According to DFT (LDA), an atomically thin sheet of thallous iodide (ε_biax = +2% in plane) has a mean electron effective mass of 0.22 m_e.

According to PBEsol+U, Pb2HfTiO6 [P4mm] has an elastic Debye temperature of 317.9 K.

At the Tersoff (force field) level, CSi9 [I-4] ([100], [001] shear strain component = +3%) shows an energy relative to the unstrained cell of 3.910 meV/atom and a shear stress of 2.400 GPa.

According to hybrid DFT (HSE06), ScNiBi [F-43m] (on the lattice of ScNiSb) has a theoretical band gap of 0.30 eV.

At the DFT-PBE level, W2TaZrN4 [R-3m] shows a theoretical band gap of 0.00 eV.

According to SCAN, an atomically thin sheet of antimony(III) sulfide has an electron affinity of 5.20 eV.

At the DFT-PBEsol level, thallium cadmium trichloride [Pm-3m] (remark: without LO-TO splitting) shows a highest zone-center phonon frequency of 264 cm-1.

According to SevenNet-0 (machine-learned potential), SnHfPb2O6 [P4/m] (-2.25% (001) biaxial strain) has an energy relative to the unstrained cell of 11.62 meV/atom and a mean in-plane stress, positive in tension of -5.941 GPa.

According to DFT-PBEsol, Ga2InSb2As [P3m1] (at 6 GPa) has a volume of 26.0 Å³/atom.

According to DFT-PBEsol, InSc5N6 [P2/m] has a mean electron effective mass of 0.25 m_e.

According to DFT-PBEsol, MgNd2Cu2 [P4/mbm] (-1.6% biaxial strain in the (001) plane) has a net magnetic moment of 1.50 μB/atom.

According to revPBE, hexagonal zinc(II) sulfide (-1.2% (11-20) biaxial strain) has a volume of 20.4 Å³/atom. In experiments on unstrained ZnS (P63mc), the volume is 19.81 Å³/atom (diffraction).

At the DFT-PBEsol level, VAsBr [Cmmm] shows a density of states within about 0.4 eV of the Fermi level of 0.618 states/eV per atom and a largest spin moment on one atom of 1.546 μB.

At the PET-OMat-S (machine-learned potential) level, PbRbI2Br [Pmmm] (optimization started from an orthorhombic Pmmm cell) shows a formation energy of -1.16 eV/atom.

At the DFT (r2SCAN) level, delta-titanium dihydride [Fm-3m] (-2.4% axial strain in the [111] direction) (remark: without LO-TO splitting) shows a highest zone-center phonon frequency of 1388 cm-1.

According to DFT (r2SCAN), AlNiPtCo [Pmmm] has a density of states within about 0.2 eV of the Fermi level of 0.472 states/eV per atom, a mean Fermi velocity of 3.718 10⁵ m/s, a spin polarisation near the Fermi level of -52.33 % and a largest spin moment on one atom of 1.817 μB.

According to rev-vdW-DF2, Na2TiMoO6 [R3] (remark: doubtful) has a hole mass (harmonic mean over directions) of 2.896 m_e.

At the PET-OMAD-S+D3(BJ) (machine-learned potential) level, ordered ZnS0.8Te0.2 [R3m] shows a lowest optical phonon at the zone centre (negative if imaginary) of 31.75 cm⁻¹.

At the DFT (r2SCAN) level, Ta2CO [P-6m2] (remark: doubtful: it includes the strain energy of another functional's geometry) shows a formation energy of -1.29 eV/atom.

At the DFT (LDA) level, ordered Mg0.5Zn0.5S [R3m] shows a volume of 20.1 Å³/atom.

At the DFT (LDA) level, Mn2Pb2Te5 [P-3m1] shows a density of states within about 0.2 eV of the Fermi level of 0.399 states/eV per atom, a spin polarisation near the Fermi level of 59.15 % and a largest spin moment on one atom of 3.793 μB.

According to MACE-MPA-0 (machine-learned potential), Ti2CaSrO6 [I-42m] (-0.8% (001) biaxial strain) has an energy relative to the unstrained cell of 1.403 meV/atom and a mean in-plane stress, positive in tension of -2.393 GPa.

According to SevenNet-l3i5+D3(BJ) (machine-learned potential), SnO2 [P42/nmc] has a volume of 11.6 Å³/atom. When SnO2 (P42/mnm) is measured, the volume is 11.92 Å³/atom (diffraction).

At the rev-vdW-DF2 level, MoWS2Te2 [P3m1] (+1.6% axial strain in the [1-100] direction) shows a theoretical band gap of 0.15 eV.